First-principles data

Calculations on the gas-phase dissociative ionization e⁻ + InH2(NHtBu) → InH2 + NHtBu⁺ (rearranged) + 2 e⁻ with PBE0-D3(BJ)//ωB97X-D3(BJ) (remark: not checked against measurements) yield a thermochemical threshold energy at 0 K of 7.83 eV.
Calculations on N on C's site next to interstitial H in 4H-SiC (P63mc) (on the quasi-cubic site of C, net spin 1 μB at charge +1 and 0 μB at charge 0) with DD-r2SCAN (remark: one charge is never the lowest (negative U); such values missed their lab check) yield a relaxation energy (charge +1, from the geometry of charge 0) of 0.67 eV, a Huang Rhys factor (charge +1, from the geometry of charge 0) of 10, an effective phonon energy (charge +1, along the +1/0 configuration coordinate) of 60 meV, a relaxation energy (charge 0, from the geometry of charge +1) of 0.89 eV, a Huang Rhys factor (charge 0, from the geometry of charge +1) of 11 and an effective phonon energy (charge 0, along the +1/0 configuration coordinate) of 75 meV.
Calculations on an O atom (bonded to 1 In, 1 Ga and 2 Zn; 3.20 Å from the defect) at an O vacancy (charge +2; the missing O was bonded to 3 In and 1 Ga; nearest metals In at 2.4 Å, In at 2.6 Å, Ga at 2.7 Å, In at 3.0 Å and Zn at 3.6 Å) in low-density non-crystalline InGaZnO$_{4}$ (mass density 4.75 g/cm³) with LAK on r2SCAN geometries (remark: such values missed their lab check; a learned potential made the glass; the structure isn't a minimum in HSE06; includes a lasting rearrangement of the glass) yield a quadrupole coupling C_Q of ¹⁷O of 2.19 MHz.
Calculations on an interstitial F atom (F$_{\mathrm{i}}$) in c-BN (charge state +1, free-carrier scattering neglected, defect concentration 1 × 10²⁰ cm⁻³, T = 300 K, RTA) with PBEsol (partly with r2SCAN force constants) + T-matrix and Boltzmann transport (remark: the same calculation in r2SCAN missed its lab check on dopants that give free carriers; the defect's scattering is probably a little low; from a small supercell, whose images affect the defect strongly) yield a phonon frequency (below which 50% of the heat is carried) of 8.1 THz and a phonon mean free path (below which 50% of the heat is carried) of 290 nm.
With RPBE on r2SCAN+rVV10 geometries, we obtain for one Fe atom on defect-free freestanding single-layer 1H-WSe$_{2}$ (remark: the same calculation in r2SCAN+rVV10 missed its lab check; the saddle is unconfirmed) an energy relative to the free atom (at the transition state for passing through) of 0.06 eV.
Calculations on Ni/NiSi$_{2}$(111) adlayer system with atomic Ni on the Si termination (cell cross-section 1.15 nm^2) with rev-vdW-DF2 (remark: the surface itself rearranges) yield a work function (13.0 per nm²) of 5.04 eV, a mean Bader charge per adsorbate (13.0 per nm²) of -0.36 e, a work function (15.6 per nm²) of 4.96 eV, a mean Bader charge per adsorbate (15.6 per nm²) of -0.31 e, a work function (16.5 per nm²) of 4.85 eV and a mean Bader charge per adsorbate (16.5 per nm²) of -0.30 e.
With r²SCAN, we obtain for a regular O atom near the interface of amorphous SiO2 on amorphous InGaZnO4 (6.4 Å into the amorphous InGaZnO4 from interface 1, total charge +1, reaction: O-H → H on another O, sought towards the channel's middle) (remark: one path at one site in one model; the start is hardly a minimum; not checked against measurements) a forward barrier of 0.02 eV and a reaction energy (final less initial state) of -0.28 eV.
With r²SCAN, we obtain for cubic Zr-Al compound Zr$_{3}$Al (Pm$\bar{3}$m, #221) a lattice constant a of 4.377 Å. Measurements on it find a = 4.392 Å (diffraction).